Calculated properties

r2SCAN meta-GGA run on LaPd₂GeSb(102) surface (No. 129) finished: work function φ = 4.16 eV
r²SCAN+rVV10 run on SbTe (No. 164) finished: K0 = 33 GPa
r2SCAN meta-GGA run on ferroelectric lithium metatantalate(02-21) surface finished: surface energy γ = 1.39 J m⁻²
r2SCAN meta-GGA run on ordered Ga₀.₅Al₀.₅P (No. 115) finished: net magnetization = 0.00 Bohr magnetons per atom
r2SCAN meta-GGA run on Ti₂ReAl₃ (No. 194) finished: average volume per atom = 15.7 Å³ per atom
r²SCAN+DMFT at 600 K run on Y₃NiAlS₇ (No. 173) finished: magnetic-ion contribution to the states at the poorer edge of that gap = 33 %
r2SCAN meta-GGA run on Mn3AlC (Pm-3m) finished: net magnetization = 0.00 Bohr magnetons per atom; vs experimental value: net moment = 0.72 μB/atom (extrapolated to 0 K, from the saturation magnetisation, on an induction-melted alloy)
r²SCAN+rVV10 run on CaSnSe₂ (No. 141) finished: density = 4.95 g/cm3, cohesive energy = 4.14 eV/atom